formula; space group; case; method; result; measured
rutile HfO2; P42/mnm; +3% strain applied along the [110] axis; CHGNet 0.3.0 (machine-learned potential); "elastic strain energy 11.46 meV per atom; σ_uniaxial (tensile > 0) 9.386 GPa"; -
MoSeTe; P-6m2; -; optB88-vdW; direction-averaged hole mass m_h (harmonic mean) 1.072 m₀; -
rock-salt TiN; Fm-3m; +2.25% biaxial strain in the (001) plane; GFN1-xTB (tight binding); mean atomic volume 9 Å3/atom; unstrained TiN (Fm-3m): volume = 9.49 Å³/atom (diffraction)
In2PAs; P3m1; -; PBE; "density 4.969 g/cm^3; mean nearest-neighbour (NN) spacing 2.616 angstrom; lattice parameter a 4.287 angstrom; unit cell dimension c 14.09 angstrom; mean In-site bond distance (CN = 4) 2.631 angstrom"; -
CdPbSSe; R3m; -; HSE06; calculated smallest direct gap 2.467 eV; -
Pd; -; -; PBE; "mean density of states in a window of roughly ±0.2 eV centred on E_F 2.238 states/eV per atom; Fermi velocity averaged over the Fermi surface 2.773 10⁵ m/s; Voigt–Reuss–Hill shear modulus 45.51 GPa; VRH-averaged elastic modulus E 125.4 GPa; C11 205.5 GPa; C12 154.7 GPa"; shear modulus = 43.6 GPa (fcc), Young's modulus = 121 GPa (fcc, 293 K, dynamic), C11 = 234.1 GPa (0 K, adiabatic), C12 = 176.1 GPa (fcc)
L10 PtV; -; -; PBEsol; "density 14.76 g/cm^3; mean nearest-neighbour (NN) spacing 2.673 angstrom; lattice parameter a 2.673 angstrom; unit cell dimension c 3.875 angstrom; mean V-site bond distance (CN = 12) 2.695 angstrom"; a = 2.694, c = 3.88 Å (diffraction)
LiBiBr4; -; sheet, +0.5% biaxial strain in its plane; LDA; electron affinity χ 5.0 eV; -